DD-RSH-CAM run on columbite MgNb₂O₆ finished: calculated smallest direct gap = 6.424 eV; vs experimental value: optical gap = 4.2 eV (single crystal, 15 K, optical absorption edge)
HSE06 hybrid DFT run on BeHgCdTe₃ (Imm2), at the lattice parameters of BeHgZnTe₃ finished: calculated smallest direct gap = 1.627 eV
mBJ+SOC run on KLiZnTe₂ (P3m1) finished: calculated smallest direct gap = 1.673 eV
HSE06 hybrid DFT run on TlSbF6 (R-3m), +4.5% shear strain between [1-100] and [11-20] finished: calculated smallest direct gap = 5.769 eV
HISS run on ZrRuCoGa (F-43m) (remark: doubtful) finished: calculated smallest direct gap = 0.597 eV
r2SCAN+D3(BJ) run on Ba₂Sc₂O₅ (C2/m) finished: calculated smallest direct gap = 4.362 eV
r2SCAN meta-GGA run on NaLi₂YP₂ (P-3m1) finished: calculated smallest direct gap = 1.745 eV
HSE06 hybrid DFT run on CdSn₂Te₂Se (C2), at the lattice parameters of PbSn₂Te₂Se (remark: doubtful) finished: calculated smallest direct gap = 0.367 eV